Calculated properties

* Ti2CrPd9 (P4/mmm): r2SCAN product of resistivity and electron mean free path along the least favourable axis 39.9 ×10⁻¹⁶ Ω m²
* As1 Ni1 Ta1 (Pnma): r2SCAN product of resistivity and electron mean free path along the least favourable axis 52.3 ×10⁻¹⁶ Ω m²
* gamma-Li$_3$VO$_4$: r2SCAN E$_{form}$ -2.5 eV per atom
* Ca2 Ge3 Pt1 (P6/mmm): r2SCAN plasma energy 3.29 eV, root-mean-square Fermi velocity 6.30 ×10⁵ m/s, ρλ 30.2 ×10⁻¹⁶ Ω m², minimum plasma energy ħω_p 2.96 eV, plasma frequency along the direction where it is highest 3.87 eV, best-axis ρλ 19.7 ×10⁻¹⁶ Ω m²
* Ni2 Pt6 Ta1 (C2/m): r2SCAN C$_{46}$ 7.1 GPa
* Sc5GaAl4 (P4/mmm): r2SCAN volume per atom 19 Å3/atom
* Tutton's salt (NH$_4$)$_2$Co(SO$_4$)$_2$·6H$_2$O: r2SCAN+U+rVV10 shifted to the HSE06 gap refractive index at 589 nm nearly normal to the bc plane 1.53, n$_b$(589 nm) 1.54, principal index of refraction at λ = 589 nm with vibration direction 7° from c 1.54 [experimental value: refractive index = 1.4902 (Tutton's salt, at 589 nm, least principal value)]
* Sc4MgZn3 (R-3m): r2SCAN Sc 3d electron count per atom (filled states) 2.1, occupied Sc 3d band center relative to the Fermi level -1.37 eV, Zn 3d electron count per atom (filled states) 9.9, occupied Zn 3d band center relative to the Fermi level -7.13 eV
* C2 Mn3 (R$\bar{3}$c): r2SCAN plasma energy 3.32 eV, root-mean-square Fermi velocity 4.06 ×10⁵ m/s, ρλ 20.0 ×10⁻¹⁶ Ω m², minimum plasma energy ħω_p 2.88 eV, plasma frequency along the direction where it is highest 4.05 eV, best-axis ρλ 14.2 ×10⁻¹⁶ Ω m²
* Rb3NpS4 (P2/c): r2SCAN+rVV10 effective mass of holes in the c direction 2.8 m0
* F7 Ru1 Tm1 (P2$_1$/m): r2SCAN shifted to the HSE06 gap long-wavelength refractive index 1.59, high-frequency dielectric constant 2.54, refractive index at a wavelength of 589 nm 1.62, long-wavelength Δn 0.065, Δn(589 nm) 0.071, absorption threshold for vertical transitions at α = 1 μm⁻¹ 4.08 eV
* MgGaAlTe2Se2 (P1): r2SCAN+rVV10 C$_{24}$ -7.0 GPa, C$_{25}$ 2.0 GPa, C$_{26}$ 1.1 GPa, C$_{34}$ -5.9 GPa, C$_{35}$ 0.1 GPa, C$_{36}$ -0.3 GPa
* H4 O8 P2 Sr1 (P1): r2SCAN+rVV10 volume per atom 10 Å3/atom
* LaYZn2Ga2 (P-3m1): r2SCAN shortest Zn–Ga distance 2.55 Å, shortest Y–Zn distance 3.05 Å, shortest La–Ga distance 3.30 Å
* O6 Pd1 Pt1 Sr1 (P312): r2SCAN VB1–VB2 splitting in the spin channel of the VBM 0.09 eV
* Ag2 Hf1 Pd5 (I4/mmm): r2SCAN lightness in the CIE L*a*b* color space 81, a* value -1, yellowness (b*) -3, CIE 1976 a,b chroma 3
* Li4SrBi2 (R-3m): r2SCAN ΔE$_{hull}$ 0.0 meV per atom, crystal binding energy relative to isolated atoms 2.61 eV per atom, mass density 5.14 g/cm3, energy of formation including the spin-orbit interaction -0.774 eV per atom
* Cu1 Mn1 Na1 Te2 (P3m1): r2SCAN+rVV10 VB1–VB2 splitting in the spin channel of the VBM 0.02 eV
* O3 Sn1 Zn1 (Pnma): r2SCAN electron m* (∥ b) 0.21 m0, electron m* (∥ a) 0.22 m0, electron effective mass m$_e$* along the c direction 0.22 m0
* Ac1 S3 Yb1 (Cmcm): r2SCAN ΔE$_{hull}$ 8 meV per atom, crystal binding energy relative to isolated atoms 5.20 eV per atom, mass density 6.56 g/cm3, energy of formation including the spin-orbit interaction -2.329 eV per atom
* C7H11CuI2N2 (C2/m): r2SCAN+rVV10 mean N Bader volume 14.9 Å^3, mean H Bader volume 5.6 Å^3, mean Cu Bader volume 15.8 Å^3, mean C Bader volume 9.6 Å^3, mean I Bader volume 46.0 Å^3
* C16H14CoN4O2S2 (P-1): r2SCAN+rVV10 C$_{44}$ 11.4 GPa, C$_{55}$ 3.5 GPa, C$_{66}$ 7.5 GPa, C$_{14}$ -2.5 GPa, C$_{15}$ 1.0 GPa, C$_{16}$ 6.9 GPa
* Ba1 Ga2 Sb2 (Pnma): r2SCAN+rVV10 rigidity modulus 29.0 GPa, modulus of elasticity 71.0 GPa, transverse contraction ratio 0.23, mass density 5.94 g/cm3, inverse volume compressibility 42.3 GPa, universal anisotropy 0.56 [experimental value: density = 5.95 g/cm³ (orthorhombic, calculated from X-ray cell)]
* Fe3 O6 Ti1 (P1): r2SCAN magnetic ordering (Curie) temperature 565 K, T$_{MFA}$ 830 K, paramagnetic Curie–Weiss temperature -398 K, magnon bandwidth 132 meV, stiffness constant D in the magnon dispersion E = Dq² 514 meV Å², exchange stiffness parameter 8.0 pJ/m
* Mn3 Nb1 V2 (P4/mmm): r2SCAN Im ε$_{inter}$ at ħω = 0.5 eV 67, Im ε$_{inter}$ at ħω = 0.75 eV 53, Im ε$_{inter}$ at ħω = 1 eV 37, Im ε$_{inter}$ at ħω = 1.25 eV 35, Im ε$_{inter}$ at ħω = 1.5 eV 37, Im ε$_{inter}$ at ħω = 2 eV 30
* C$_5$H$_8$N$_2$O$_5$ (P$\bar{1}$): HSE06 calculated energy gap 5.9 eV
* B1 O6 Y3 (Cmc2$_1$): r2SCAN rigidity modulus 71.1 GPa, modulus of elasticity 184 GPa, transverse contraction ratio 0.29, mass density 5.10 g/cm3, inverse volume compressibility 146 GPa, universal anisotropy 0.27
* Co4 Si5 (P2$_1$/m): r2SCAN rigidity modulus 120 GPa, modulus of elasticity 298 GPa, transverse contraction ratio 0.25, mass density 5.85 g/cm3, inverse volume compressibility 195 GPa, universal anisotropy 0.37
* Ba1 Cu1 F6 Hg1 (C2): r2SCAN+U J$_s$ 0.077 T
* Ce2 Mn1 Se6 Tl2 (C2/m): r2SCAN+rVV10 magnetic moment per atom 0.5 Bohr magnetons per atom
* F5 O1 V2 (P1): r2SCAN+U pressure coefficient of the band gap dE_g/dP -37.8 meV/GPa, calculated bandgap volume deformation potential α$_V$ 0.85 eV, calculated rate of change of the minimum vertical gap with the natural logarithm of volume 0.84 eV, logarithmic derivative of the magnetic moment with respect to volume 0.03, inverse volume compressibility 22.5 GPa
* beta-HgS (F$\bar{4}$3m): GW (G₀W₀@HSE06) calculated direct band gap 0.48 eV, spectral weight of the quasiparticle peak at the VBM 0.71, CBM quasiparticle weight Z 0.75 [experimental value: HgS (F-43m): optical gap = 0.54 eV (film, absorption edge from transmission and reflection)]